Simulation summary

| Formula | Symmetry | Case | experiment | Method | Remark | Result |
|---|---|---|---|---|---|---|
| baddeleyite-type hafnium(IV) oxide | - | Bi_Hf, substitution level 1/8 | - | DFT (LDA) | - | net spin magnetic moment per cell 0.957 μB; largest single-site spin moment (m_max) 0.163 μB |
| PdSe2 (palladium diselenide) | Pa-3 | (010) face, film thickness 6.3 Å | PdSe2 (puckered pentagonal layered, Pbca): work function = 4.88 eV (film, 20 layers, Kelvin probe force microscopy) | DFT (LDA) | - | WF 5.40 eV |
| TaSi2 (tantalum disilicide) | P3_112 | neutral H_i, 27-atom supercell, Si-rich conditions | - | DFT-PBE | - | formation enthalpy 0.96 eV |
| Ga3AlSb4 | R3m | - | - | DFT-PBEsol | - | calculated ε(lowest unoccupied) − ε(highest occupied) 0.174 eV |
| Sc2InN3 | Immm | (001) surface, 19.4 Å film | - | rev-vdW-DF2 | - | calculated direct gap E_g,dir 0.463 eV |
| ordered Ge1.5Si1.5N4 | Pm | S_N (site 1 of 8), substitution level 1/16 | - | PBEsol+D3 | - | calculated width of the largest electronic gap close to E_F 2.057 eV; calculated ε(lowest unoccupied) − ε(highest occupied) 0.000 eV |
| In2NP | P3m1 | (11-20) face, film thickness 5.7 Å | - | PBEsol+D3(BJ) | - | E_vac − E_VBM 5.16 eV |
| AlCuNi | - | (110)-oriented film, thickness: approx. 12 Å | - | DFT-PBEsol | - | unit-cell parameter a 4.127 angstrom; unit-cell parameter b 8.242 angstrom; avg. NN distance r_NN 2.426 angstrom; thickness between the outermost atoms 10.50 angstrom |
| PtS2 (platinum disulphide) | P-3m1 | 2D slab, 1 monolayer | - | optB88-vdW | - | E_vac − E_VBM 6.67 eV |
| SrFe2As2 (strontium iron arsenide) | I4/mmm | (101) face, film thickness 11.1 Å | - | DFT-r2SCAN | doubtful | WF 4.37 eV |
| ordered CdS0.5Se0.5 | P4/mmm | (110) face, film thickness 5.5 Å | - | revPBE | - | electron affinity χ 4.34 eV |
| Mo2Nb2W | R-3m | (0001) face, film thickness 4.6 Å | - | PET-MAD-S 1.6 (machine-learned potential) | - | surface formation energy 3.25 J/m² |